formula; symmetry; system; lab value; theory; result
Y2ScSb3; Immm, orthorhombic; -; -; r2SCAN meta-GGA; calculated band gap E_g 0.0 eV
CrIr3Si4; R3, rhombohedral; -; -; DFT (PBEsol); magnetization M 0.1 μB/atom
CdI2-type MgI2; P-3m1; -; volume 34.18 Å³/atom (150 K, diffraction); r²SCAN+D3(BJ); mean atomic volume 34 Å³/atom
rutile MoO2; P42/mnm; (001) surface, 7.9 Å film; -; DFT (PBEsol); surface formation energy 1.3 J/m^2
In5P3As2(100) surface; I-4m2, tetragonal; film thickness 8.6 Å; -; DFT (PBE); surface formation energy 0.5 J/m^2
GaSb-I(110) surface; -; film thickness 8.6 Å; -; DFT (PBEsol); "mean nearest-neighbour distance 2.638 Å; film thickness measured between the outermost atomic centers 7.078 Å; separation of the closest pair of atoms 2.627 Å"
PdNb2S6; C2/m; sheet, 2 layers; -; rev-vdW-DF2; energy of cleavage 0.4 J/m^2
CaGa; Cmcm; -; a = 4.193, b = 11.447, c = 4.385 Å (diffraction, on the paper's own axes); DFT (PBEsol); "unit-cell edge length a 3.946 Å; b 11.47 Å; lattice constant c 4.383 Å"
SnSi5; C2/m, monoclinic; indium-for-tin substitution (In_{Sn}), with 16.7% indium; -; PW91; calculated highest occupied to lowest unoccupied eigenvalue gap 0.000 eV
ScAl5N6(010) surface; C2/m, monoclinic; film thickness 13.2 Å; -; HSE06 hybrid DFT; calculated band gap E_g 2.1 eV
Ta2AsP; Imm2; -; -; DFT-LDA; ΔE_f -0.8 eV/atom
Li4SSe; R-3m, rhombohedral; -; -; DFT (PBE); "direction-averaged hole mass m_h (harmonic mean) 0.646 m_0; Voigt–Reuss–Hill shear modulus 29.00 GPa; Young's modulus (Voigt–Reuss–Hill average) 69.35 GPa; C11 76.53 GPa; C12 19.20 GPa"